- RbLiRuF$_6$ (P312), (11-20)-oriented surface, 7.9 Å thick: HSEsol calculated energy band gap 1.42 eV
- scandium niobate (C2/m): HSE12s calculated energy band gap 5.18 eV [lab value: ScNbO4 (monoclinic wolframite-type, P2/c): band gap 4.8 eV (powder, UV-vis diffuse reflectance)]